Calculated properties

SevenNet-l3i5 (machine-learned potential) predicts that Tl3NSe3 (space group R3m, No. 160) (remark: without LO-TO splitting) has a highest zone-center phonon of 364 cm-1.
PBE+D3(BJ) gives PbO (lead(II) oxide) (space group P4/nmm, No. 129) (on the lattice of SnO) (remark: without LO-TO splitting) a highest zone-center phonon of 478 cm-1.
MACE-MPA-0 (machine-learned potential) gives hcp copper (+2% uniaxial strain along [11-20]) (remark: without LO-TO splitting) a highest zone-center phonon of 236 cm-1.
GFN1-xTB (tight binding) gives Ge5Si (space group P-3m1, No. 164) (-3% biaxial strain in the (0001) plane) (remark: without LO-TO splitting) a highest zone-center phonon of 348 cm-1.
GGA-PBEsol gives CuAu-I ordered In0.5Ga0.5As (remark: without LO-TO splitting) a highest zone-center phonon of 237 cm-1.
GGA-PBE gives ordered In0.5Al0.5N (space group P3m1, No. 156) (-2% biaxial strain in the (0001) plane) (remark: without LO-TO splitting) a highest zone-center phonon of 712 cm-1.
SevenNet-0 (machine-learned potential) gives ordered In0.6Ga0.4P (space group R3m, No. 160) (remark: without LO-TO splitting) a highest zone-center phonon of 335 cm-1.
GGA-PBE gives a two-dimensional crystal of HfTe2 (hafnium ditelluride) (remark: without LO-TO splitting) a highest zone-center phonon of 176 cm-1.
GGA-PBE predicts that GeCSi10 (space group Cm) (+2.25% shear strain between [010] and [001]) (remark: without LO-TO splitting) has a highest zone-center phonon of 664 cm-1.
MACE-MPA-0 (machine-learned potential) predicts that Sc2AgSn (space group F-43m, No. 216) (on the lattice of Li2AgSn) (remark: without LO-TO splitting) has a highest zone-center phonon of 237 cm-1.
PBE+D3(BJ) predicts that ordered Hf0.5Zr0.5Br4 (space group P2, No. 3) (remark: without LO-TO splitting) has a highest zone-center phonon of 277 cm-1.
r2SCAN meta-GGA predicts that Cd2GeSiO6 (space group R3, No. 146) (+2.4% uniaxial strain along [0001]) (remark: without LO-TO splitting) has a highest zone-center phonon of 734 cm-1.
PBE+D3 gives B1 indium nitride (remark: without LO-TO splitting) a highest zone-center phonon of 267 cm-1. When InN (F-43m) is measured, the highest zone-centre phonon is 457 cm⁻¹ (film, Raman scattering).
PET-OMat-S (machine-learned potential) gives Hf4TiWSi2O16 (space group P-4m2) (remark: without LO-TO splitting) a highest zone-center phonon of 979 cm-1.
SevenNet-l3i5 (machine-learned potential) gives ordered InP0.75As0.25 (space group Amm2, No. 38) (remark: without LO-TO splitting) a highest zone-center phonon of 322 cm-1.
GGA-PBE gives Ba2TiSnO6 (space group Pmm2) (+2% biaxial strain in the (001) plane, other dimensions held) (remark: without LO-TO splitting) a highest zone-center phonon of 601 cm-1.
MACE-MPA-0 (machine-learned potential) gives RhCu3Al8 (space group C2, No. 5) (remark: without LO-TO splitting) a highest zone-center phonon of 335 cm-1.
MACE-MPA-0 (machine-learned potential) gives ScSr2NbO6 (space group P4/mmm, No. 123) (remark: without LO-TO splitting) a highest zone-center phonon of 759 cm-1.
GGA-PBE gives Pb4SnSe3Te2 (space group Cm, No. 8) (remark: without LO-TO splitting) a highest zone-center phonon of 139 cm-1.
SevenNet-0 (machine-learned potential) predicts that Ca3ZrHf2O9 (space group P4/mmm, No. 123) (remark: without LO-TO splitting) has a highest zone-center phonon of 827 cm-1.
PBE+D3(BJ) predicts that Zn2PCl (space group P3m1) (remark: without LO-TO splitting) has a highest zone-center phonon of 356 cm-1.
PET-OMat-S (machine-learned potential) gives Hf2Au (space group I4/mmm, No. 139) (remark: without LO-TO splitting) a highest zone-center phonon of 163 cm-1.
PET-MAD-S 1.6 (machine-learned potential) gives TiSiC2 (space group P3m1, No. 156) (remark: without LO-TO splitting) a highest zone-center phonon of 873 cm-1.
PET-OMat-S (machine-learned potential) gives Pd3Ag2Cu7 (space group P-4m2, No. 115) (remark: without LO-TO splitting) a highest zone-center phonon of 223 cm-1.
GGA-PBEsol predicts that ZnO (zinc oxide) (space group F-43m, No. 216) (+3% uniaxial strain along [111], other dimensions held) (remark: without LO-TO splitting) has a highest zone-center phonon of 361 cm-1. Experimentally, ZnO (P63mc) has a highest zone-centre phonon of 552 cm⁻¹ (the silent B1 mode, at 10 K, by inelastic neutron scattering, on a single crystal).
GGA-PBEsol predicts that TiSiO4 (space group Cmmm) (on the lattice of GeSiO4) (remark: without LO-TO splitting) has a highest zone-center phonon of 924 cm-1.
GGA-PBEsol predicts that BiAsO4 (space group Cmmm) (remark: without LO-TO splitting) has a highest zone-center phonon of 684 cm-1.
GGA-PBE gives YScO3 (space group I4/mcm) (remark: without LO-TO splitting) a highest zone-center phonon of 792 cm-1.
MACE-MPA-0 (machine-learned potential) predicts that Ba3HfSn2O9 (space group P4/mmm, No. 123) (remark: without LO-TO splitting) has a highest zone-center phonon of 667 cm-1.
PBE+D3(BJ) gives ordered Hf0.5Ti0.5Se2 (space group P-3m1, No. 164) (remark: without LO-TO splitting) a highest zone-center phonon of 289 cm-1.
CHGNet 0.3.0 (machine-learned potential) predicts that PbGe (space group F-43m, No. 216) (remark: without LO-TO splitting) has a highest zone-center phonon of 162 cm-1.
PET-OMat-S (machine-learned potential) predicts that HfMoN2 (space group P-3m1, No. 164) (remark: without LO-TO splitting) has a highest zone-center phonon of 509 cm-1.